First-principles data

crystal, symmetry, method, result, experiment
Y5RuSi2, Pbam, DFT (r2SCAN), magnetic moment at the Ru site -0.04 μB, -
RbCrV₂O₇, P2/c, r2SCAN+U, magnetic moment at the Cr site 2.38 μB; magnetic moment at the V site 0.07 μB, -
CoRh₃Ga₂, P4/mmm, DFT (r2SCAN), magnetic moment at the Co site 2.27 μB, -
CuNiS₄, C2/c, r2SCAN+rVV10, magnetic moment at the Cu site 0.18 μB; magnetic moment at the Ni site 0.28 μB, -
FeCo₂Ni, I4̄m2, DFT (r2SCAN), magnetic moment at the Fe site 2.94 μB; magnetic moment at the Ni site 0.67 μB, -
Ni5Rh2Zn, Fmmm, DFT (r2SCAN), magnetic moment at the Rh site 0.78 μB; magnetic moment at the Zn site -0.04 μB, -
CsNiPO₄·6H₂O, F4̄3m, r2SCAN+U, magnetic moment at the Ni site 1.76 μB, -
CaNb₂F₁₁, Ibam, DFT (r2SCAN), magnetic moment at the Nb site 0.24 μB, -
InSnVF6, P1, r2SCAN+U+rVV10, magnetic moment at the V site 1.50 μB, -
Pb2PaBr8, C2/m, r2SCAN+rVV10, magnetic moment at the Pa site 0.97 μB, -
Ba₅Pt₂In, I4/mcm, DFT (r2SCAN), magnetic moment at the In site -0.03 μB, -
K₃EuV₂O₈, P2₁/m, DFT (r2SCAN), magnetic moment at the Eu site 5.95 μB, -
Sr2FePdO6, R-3, r2SCAN+U, magnetic moment at the Pd site 0.25 μB, -
Rb3MnSc3Te8, R-3m, r2SCAN+rVV10, magnetic moment at the Mn site 3.95 μB, -
Ti₂PdPt₃, Cmmm, DFT (r2SCAN), magnetic moment at the Ti site 0.52 μB, -
Pd₁₄CuAu, Amm2, DFT (r2SCAN), magnetic moment at the Au site 0.05 μB, -
CsKEu2I6, Amm2, r2SCAN+rVV10, magnetic moment at the Eu site 6.92 μB, -
U₂PN₂, P3̄m1, DFT (r2SCAN), magnetic moment at the U site 1.26 μB; magnetic moment at the P site -0.11 μB; magnetic moment at the N site -0.12 μB, "ordered moment 1.7 μB (for U, 4 K, neutron diffraction)"
In₂PaI₄Cl₂, C2/m, r2SCAN+rVV10, magnetic moment at the Pa site 0.93 μB, -
AcFeCoB2, I-4m2, DFT (r2SCAN), magnetic moment at the Fe site 0.76 μB; magnetic moment at the Co site -0.41 μB; magnetic moment at the B site -0.03 μB, -
C₁₂H₂₄MnN₁₀O₈, P1̄, r2SCAN+rVV10, magnetic moment at the Mn site 4.21 μB, -
Y₅Sc, P6̄2m, DFT (r2SCAN), magnetic moment at the Sc site 0.63 μB, -
Sc₁₂In₃Sn, P4/mmm, DFT (r2SCAN), magnetic moment at the Sn site -0.08 μB, -
Ba2Eu2SbAsO, I4mm, r2SCAN+rVV10, magnetic moment at the Eu site 6.64 μB; magnetic moment at the Sb site -0.06 μB; magnetic moment at the As site -0.07 μB; magnetic moment at the O site -0.08 μB, -
BaEu2(PO4)2, R-3m, DFT (r2SCAN), magnetic moment at the Eu site 6.80 μB, -
CePdPb, P6̄2m, DFT (r2SCAN), magnetic moment at the Ce site 1.02 μB, -
FeNiRuGe, F-43m, DFT (r2SCAN), magnetic moment at the Fe site 3.10 μB; magnetic moment at the Ni site 0.41 μB; magnetic moment at the Ru site 0.56 μB, -
U3Si, Pm-3m, DFT (r2SCAN), magnetic moment at the U site 0.49 μB, -
EuCdB₅O₁₀, P2₁/c, DFT (r2SCAN), magnetic moment at the Eu site 6.01 μB, -
VNiRhPd, I4̄m2, DFT (r2SCAN), magnetic moment at the V site -0.76 μB; magnetic moment at the Ni site 0.61 μB; magnetic moment at the Rh site 0.36 μB; magnetic moment at the Pd site 0.15 μB, -
Ca₃UNp₂N₆, C2/m, DFT (r2SCAN), magnetic moment at the U site 1.10 μB, -
Ag₂AuF₆, P2₁/c, DFT (r2SCAN), magnetic moment at the Ag site 0.31 μB, -